Calculated properties

| compound | space group | method | formation energy from the elements [eV per atom] | experiment |
|---|---|---|---|---|
| HfNiAs | P-6m2 | DFT (r2SCAN) | -0.84 | - |
| Rb4PaPu3S8 | R-3m, no. 166 | r²SCAN+rVV10 | -1.91 | - |
| Rb(NH3)2S | C2/c, no. 15 | r²SCAN+rVV10 | -0.47 | - |
| LiNiO2 | P21/c, no. 14 | r²SCAN+U | -1.51 | LiNiO2 (R-3m): formation enthalpy = -593.2 kJ/mol (powder, 298 K, high-temperature oxide melt drop solution calorimetry) |
| CoNi2Ir | P2/m, no. 10 | DFT (r2SCAN) | 0.02 | - |
| Mg2RuGa3 | Cmcm, no. 63 | DFT (r2SCAN) | -0.34 | - |
| Ce2Y2CI5 | C2/m, no. 12 | r²SCAN+rVV10 | -1.30 | - |
| Hf3Pt4Sb4 | I-42m, no. 121 | DFT (r2SCAN) | -0.96 | - |